Computed values

crystal & space group & functional & volume [Å³ per atom] & lab value \\
\hline
Zr$_6$RuTe$_2$ & P$\bar{6}$2m & LDA & 21 & - \\
BaCa$_2$MgSnSiO$_8$ & P3 & MACE-MPA-0 (machine-learned potential) & 14 & - \\
TaVFe & Imma & HSE06 & 14 & - \\
Mg$_2$AgPd$_3$Zn$_2$ & Fmmm & PET-OMat-S (machine-learned potential) & 16 & - \\
Sc$_6$ZnCd$_4$Si & Amm2 & r²SCAN+D3(BJ) & 20 & - \\
TaWMo & Fmm2 & MACE-MPA-0 (machine-learned potential) & 17 & - \\
La2PtN2 & I4/mmm & r²SCAN+rVV10+SOC & 18 & - \\
Pd$_2$AuZn & P4/mmm & HSE06 & 15 & - \\
SrCu$_2$SiS$_4$ & I$\bar{4}$2m & PET-OMAD-S (machine-learned potential) & 19 & - \\
InGeGaTe$_3$ & Fmm2 & BEEF-vdW & 30 & - \\
Ta$_2$Nb$_2$CN$_3$ & P$\bar{3}$m1 & PBEsol & 11 & - \\
HgZn$_2$SSe$_2$ & I$\bar{4}$m2 & PBEsol & 23 & - \\
Hf$_5$Co$_4$Zn & P4/mmm & MACE-MPA-0 (machine-learned potential) & 16 & - \\
La$_3$ScO$_6$ & R3 & MACE-MPA-0 (machine-learned potential) & 16 & - \\
K$_3$VO$_4$ (tripotassium orthovanadate) & I$\bar{4}$2m & HSE06 & 20 & volume 17.82 Å³/atom (diffraction) \\
Sr$_2$Au$_2$Sb & Immm & r2SCAN & 28 & - \\